Computed values

Measurements on ScN (Fm-3m) find a bulk modulus of 221 GPa (powder, synchrotron XRD in a diamond anvil cell to 53.9 GPa). According to PBE, B1 scandium mononitride has a bulk modulus of 199 GPa.